Simulation summary

formula & space group & system & observed & functional & remark & workfunction [eV] \\
\hline
NiRuSi$_{4}$ & #12 & (100) surface, 18.8 Å thin film & - & DFT-LDA & - & 5.11 \\
MoTe2 & P21/m & sheet, 1 layer & MoTe2 (1T' (monoclinic), P21/m): work function 4.5 eV (film, UPS) & DFT-LDA & - & 4.70 \\
rock salt NTh & #225 & (001) surface, 7.7 Å thin film & NTh (Fm-3m): work function 3.1 eV & r2SCAN+rVV10 & - & 2.48 \\
AgMg$_{2}$ & - & (001)-oriented film, ~10 Å thick, outermost Mg replaced by Zn & - & r2SCAN meta-GGA & - & 3.83 \\
SSeTi & - & Cl replacing Se (ClSe) in a sheet, 1/12 substitution & - & DFT (PBE) & doubtful & 5.30 \\
AsCuGaPt & #156 & (11$\bar{2}$0) surface, 7.6 Å thin film & - & DFT (PBE) & - & 4.71 \\
Pd & - & (110) film, about 8 Å thick, with Ag for the outermost Pd & - & DFT (PBE) & - & 4.48 \\
TeSe & P4/mmm & (110) surface, 11.6 Å film & - & PBE+D4 & - & 4.57 \\
CoMnSn & #194 & (11$\bar{2}$0) surface, 4.3 Å thin film & - & DFT (PBEsol) & - & 4.64 \\
hcp Pt & P63/mmc & (11-20) surface, 8.3 Å film & Pt (Fm-3m): work function 5.32 eV (Richardson plot, thermionic emission) & RPBE & - & 4.92 \\
PtSe$_{2}$Te$_{2}$Ti & - & Bi replacing Te (BiTe) (next to 3 Ti) in a sheet, 1/8 substitution & - & DFT (PBE) & doubtful & 4.91 \\
L12 Fe$_{3}$Pd & - & (111) surface, 6.4 Å thin film & - & r2SCAN+rVV10 & - & 4.84 \\
NbSTe & R3m & sheet, 1 layer & - & DFT (PBEsol) & doubtful & 4.94 \\
Ce2O3 & P-3m1 & (0001) surface, 17.8 Å film & Ce2O3 (phase not stated): work function 3.21 eV (1700 K, effective work function, thermionic emission) & DFT (PBEsol) & - & 2.61 \\
CoPRe & #62 & (010) surface, 5.7 Å thin film & - & DFT-LDA & - & 5.23 \\
Ti & - & (11-20) film, about 9 Å thick & - & DFT (PBEsol) & - & 3.30 \\